Calculated properties

Task: estimate the HSE03 result for Ge₂H₆O₂Te (space group Cmcm).
Answer: calculated energy band gap 3.35 eV

Q: What does MN15-L give for CrB-type nickel monoboride?
A: The average DOS within approximately ±0.2 eV of the Fermi level is 0.272 states/eV per atom and the average electron speed at the Fermi level is 4.849 10⁵ m/s.

Q: What does DFT-LDA give for SrIrIn (space group Pnma)?
A: The average DOS within approximately ±0.4 eV of the Fermi level is 0.453 states/eV per atom.

Q: What does r2SCAN meta-GGA give for Cr₂Pt₃ (space group I4/mmm) (remark: doubtful: it relaxed to a cell whose proportions differ from the given one's by over 8%)?
A: The V/N is 14.9 Å³/atom.

Q: What does PBEsol+DMFT give for CoSnO₃ (cobalt metastannate) (space group R3̄)?
A: The largest lasting magnetic moment of any d shell in the paramagnetic regime is 2.888 μ_B and the maximum equal-time d-shell moment is 2.909 μ_B.

Task: estimate the HSE06 hybrid DFT result for NbRuSi (space group P6̄2m) (remark: doubtful: it includes the strain energy of another functional's geometry).
Answer: formation energy per atom -0.81 eV/atom

Task: estimate the HSE06 hybrid DFT result for NiTi (space group P3̄) (+1% uniaxial strain along [0001]) (remark: doubtful: the cell may not be fully relaxed).
Answer: V/N 13.4 Å³/atom
Measurements on unstrained NiTi (P-3) find a volume of 13.66 Å³/atom (diffraction).

Task: estimate the DFT-LDA result for RbBiV₂O₆ (space group I4̄2m).
Answer: magnetization M 0.06 μ_B/atom

Task: estimate the HSE06+D3(BJ) result for W₃MoS₂Se₄Te₂ (space group P3m1) (remark: doubtful: it includes the strain energy of another functional's geometry).
Answer: formation energy per atom -0.57 eV/atom

Task: estimate the HSE06 hybrid DFT result for SrAu₂GeS₂Se₂ (space group P2₁2₁2) (P21212 order with 54% unlike pairs).
Answer: density 6.021 g cm⁻³, nearest-neighbor distance averaged over all atoms 2.401 Å, lattice parameter a 7.589 Å, cell length b 8.654 Å and c-axis lattice parameter 6.519 Å

Task: estimate the r2SCAN meta-GGA result for ThPb (space group R3̄m).
Answer: calculated energy band gap 0.00 eV

Task: estimate the r2SCAN meta-GGA result for Sn4PbCdSe6 (space group C2/m).
Answer: onset energy of strong light absorption (abs. coeff. 10/μm) 1.191 eV, reflectance R at λ = 589 nm 54.72 %, n at 589 nm 4.911, absorption index k at 589 nm 2.906, n at 193 nm 1.015 and absorption index k at 193 nm 1.449

Task: estimate the r2SCAN meta-GGA result for TaNb₂N₃ (space group Immm) (at 3 GPa).
Answer: V/N 10.7 Å³/atom

Q: What does r2SCAN meta-GGA give for Ca₂HfBiO₆ (space group R3) (+1% uniaxial strain along [1-100])?
A: The calculated energy band gap is 0.00 eV.

Q: What does DFT-LDA give for PdCu₈ (space group I4/mmm) (-1.2% uniaxial strain along [001]) (remark: doubtful: the k-mesh, or the interpolation on it, may be too coarse)?
A: The average DOS within approximately ±0.2 eV of the Fermi level is 0.296 states/eV per atom.

Q: What does HSE06+D3(BJ) give for C₂H₇N₃Se₂ (space group P1̄)?
A: The calculated direct band gap is 1.970 eV.

Task: estimate the r2SCAN meta-GGA result for Hf₅SnSi₂ (space group I4/mcm).
Answer: formation energy per atom -0.66 eV/atom

Q: What does DFT (PBEsol) give for InAl5P6 (space group C222)?
A: The calculated direct band gap is 1.530 eV.

Task: estimate the r2SCAN meta-GGA result for Ca₂IrPtO₆ (space group P3̄m1).
Answer: formation energy per atom -1.53 eV/atom

Q: What does HSE06 hybrid DFT give for Lu₃Rh₂Pt (space group P4/mmm)?
A: The formation energy per atom is -1.22 eV/atom.

Q: What does r2SCAN meta-GGA give for TiReFe₄ (space group F4̄3m) (on the lattice of TiMnFe4)?
A: The nearest-neighbor distance averaged over all atoms is 2.528 Å and the mean distance between the rhenium site and the 16 closest atoms is 2.836 Å.

Q: What does DFT (PBEsol) give for RuTi₃Al₄ (space group P4/mmm) (remark: without LO-TO splitting)?
A: The highest optical phonon frequency at Γ is 362 cm^-1.

Q: What does HSE06 hybrid DFT give for LiCuZnHfS₄ (space group P222)?
A: The calculated energy band gap is 2.48 eV.

Q: What does SevenNet-l3i5 (machine-learned potential) give for Pb4Cd2Te5Se (space group C2/m) (-3% biaxial strain in the (001) plane, other dimensions held)?
A: The strain energy is 17.14 meV/atom and the mean in-plane stress (negative in compression) is -3.058 GPa.